compound  space group  system  theory  result  measured
Nb₃WC₂  Cm, No. 8  ε_[001] = +0.5%, uniaxial  DFT (r2SCAN)  density of states within about 0.2 eV of the Fermi energy 0.391 states/eV per atom; strain-induced change in total energy 0.368 meV per atom; uniaxial stress (+ tensile, − compressive) 1.861 GPa  -
WTiGe₂Si₂  P4mm, No. 99  -  DFT (PBE)  density of states within about 0.2 eV of the Fermi energy 0.339 states/eV per atom  -
Zr5Al2C3  R-3m  +0.5% biaxial strain in the (0001) plane  DFT (r2SCAN)  density of states within about 0.2 eV of the Fermi energy 0.247 states/eV per atom  -
GaVCGe  P3m1, No. 156  1.5 GPa  DFT (LDA)  density of states within about 0.2 eV of the Fermi energy 0.627 states/eV per atom; spin polarization near the Fermi level -20.28 %  -
Sc₂YBAs₄  Pmmm, No. 47  5 GPa  DFT (PBE)  density of states within about 0.2 eV of the Fermi energy 0.338 states/eV per atom  -
Au  Fm3̄m, No. 225  -  DFT (PBEsol)  density of states within about 0.2 eV of the Fermi energy 0.285 states/eV per atom; mean carrier speed at the Fermi energy 13.34 10⁵ m/s; Voigt–Reuss–Hill shear modulus 23.66 GPa; aggregate Young's modulus Y (VRH) 67.92 GPa; elastic constant C11 192.6 GPa; elastic constant C12 166.1 GPa  shear modulus 28.5 GPa (fcc), Young's modulus 78 GPa (293 K), C11 190 GPa, C12 163.8 GPa (fcc, single crystal, 298 K)
MoSnS₄  -  two-dimensional (2D) nanosheet  DFT (PBE)  density of states within about 0.2 eV of the Fermi energy 0.382 states/eV per atom  -
W₂Mo₃  C2/m, No. 12  ε_[001] = +1%, uniaxial  optB86b-vdW  density of states within about 0.2 eV of the Fermi energy 0.578 states/eV per atom  -
LuYTi₂O₆  P4/mmm, No. 123  -  PW91  density of states within about 0.2 eV of the Fermi energy 0.392 states/eV per atom  -
PtCo₂NiB₄  Pm, No. 6  -1% isotropic strain within the (100) plane  DFT (PBEsol)  density of states within about 0.2 eV of the Fermi energy 0.524 states/eV per atom; strain-induced change in total energy 2.119 meV per atom; mean in-plane stress (negative in compression) -3.998 GPa  -
WTiO₄  Cmmm, No. 65  +3% isotropic strain within the (010) plane  DFT (r2SCAN)  density of states within about 0.2 eV of the Fermi energy 0.689 states/eV per atom; mean in-plane stress (negative in compression) 16.40 GPa  -
W₂Nb₃  Fmmm, No. 69  -  DFT (LDA)  density of states within about 0.2 eV of the Fermi energy 0.805 states/eV per atom  -
PtPdSTe  R3m, No. 160  -  r²SCAN+rVV10  density of states within about 0.2 eV of the Fermi energy 0.537 states/eV per atom; mean carrier speed at the Fermi energy 5.756 10⁵ m/s  -
CaF2-type NiSi₂  -  ε_[001] = +1.2%, uniaxial  DFT (PBE)  density of states within about 0.2 eV of the Fermi energy 0.303 states/eV per atom; mean carrier speed at the Fermi energy 6.888 10⁵ m/s; strain-induced change in total energy 0.408 meV per atom; uniaxial stress (+ tensile, − compressive) 0.879 GPa  -
PdAuAg₆  P4/mmm, No. 123  ε_[001] = -2%, uniaxial  DFT (r2SCAN)  density of states within about 0.2 eV of the Fermi energy 0.219 states/eV per atom; strain-induced change in total energy 0.761 meV per atom; uniaxial stress (+ tensile, − compressive) -0.853 GPa  -
InBSb2  R3m  -  AM05  density of states within about 0.2 eV of the Fermi energy 0.220 states/eV per atom  -
Cu₂MnGaSe₄  I4̄, No. 82  ε_[001] = +1%, uniaxial  DFT (LDA)  density of states within about 0.2 eV of the Fermi energy 0.309 states/eV per atom; spin polarization near the Fermi level 99.88 %; maximum local spin moment 4.212 μB  -
Ta₃Se₄S₂  -  two-dimensional (2D) nanosheet, with the lattice vectors of Pt₃Se₄S₂  DFT (PBE)  density of states within about 0.2 eV of the Fermi energy 0.531 states/eV per atom  -
B2 CoAl  -  with the lattice vectors of CoFe  WC  density of states within about 0.2 eV of the Fermi energy 0.392 states/eV per atom; mean carrier speed at the Fermi energy 3.040 10⁵ m/s; maximum local spin moment 0.000 μB  -
LaNi₂As₂  I4/mmm, No. 139  -  DFT (PBEsol)  density of states within about 0.2 eV of the Fermi energy 0.417 states/eV per atom  -
CuFe  P6̄m2, No. 187  -3% isotropic strain within the (101̄0) plane  DFT (r2SCAN)  density of states within about 0.2 eV of the Fermi energy 0.564 states/eV per atom; mean carrier speed at the Fermi energy 4.565 10⁵ m/s; spin polarization near the Fermi level -48.86 %; maximum local spin moment 2.786 μB; strain-induced change in total energy 16.99 meV per atom; mean in-plane stress (negative in compression) -7.076 GPa  unstrained Fe0.5Cu0.5 (alloy, Fm-3m): ordered moment 2.35 μB (for Fe, low-temperature saturation magnetization)
MgLi₂  Fd3̄m, No. 227  -  vdW-DF  density of states within about 0.2 eV of the Fermi energy 0.528 states/eV per atom  -
HfAg₅Sn₂  Pmm2, No. 25  +1% isotropic strain within the (100) plane  DFT (r2SCAN)  density of states within about 0.2 eV of the Fermi energy 0.366 states/eV per atom; strain-induced change in total energy 1.454 meV per atom; mean in-plane stress (negative in compression) 1.254 GPa  -
TaWC₂  P3m1, No. 156  ε_[11̄00] = -3.6%, uniaxial  DFT (PBE)  density of states within about 0.2 eV of the Fermi energy 0.625 states/eV per atom; mean carrier speed at the Fermi energy 3.194 10⁵ m/s; uniaxial stress (+ tensile, − compressive) -2.901 GPa  -
Ti₂AlC MAX phase  -  -  DFT (r2SCAN)  density of states within about 0.2 eV of the Fermi energy 0.316 states/eV per atom  -
Ag  Fm3̄m, No. 225  -  DFT (PBEsol)  density of states within about 0.2 eV of the Fermi energy 0.263 states/eV per atom; mean carrier speed at the Fermi energy 14.16 10⁵ m/s  -
NbS₂  R3̄m, No. 166  -  rVV10  density of states within about 0.2 eV of the Fermi energy 0.568 states/eV per atom; mean carrier speed at the Fermi energy 4.555 10⁵ m/s  -
PdNiGe₂  Pmc2₁, No. 26  -1.5% isotropic strain within the (001) plane  DFT (r2SCAN)  density of states within about 0.2 eV of the Fermi energy 0.292 states/eV per atom; strain-induced change in total energy 4.137 meV per atom; mean in-plane stress (negative in compression) -2.483 GPa  -
PtPd₂NiGe₄  Pm, No. 6  -2.25% biaxial strain in (001), no Poisson relaxation  RPBE  density of states within about 0.2 eV of the Fermi energy 0.326 states/eV per atom  -
LiZrPt₂  Fm3̄m, No. 225  6 GPa  SCAN  density of states within about 0.2 eV of the Fermi energy 0.404 states/eV per atom; mean carrier speed at the Fermi energy 8.749 10⁵ m/s  -
VPtSi  F-43m  -  DFT (PBEsol)  density of states within about 0.2 eV of the Fermi energy 0.820 states/eV per atom; mean carrier speed at the Fermi energy 1.622 10⁵ m/s; spin polarization near the Fermi level 99.00 %; maximum local spin moment 0.992 μB  -
PbHgF₃  R3c, No. 161  -  BLYP  density of states within about 0.2 eV of the Fermi energy 0.564 states/eV per atom  -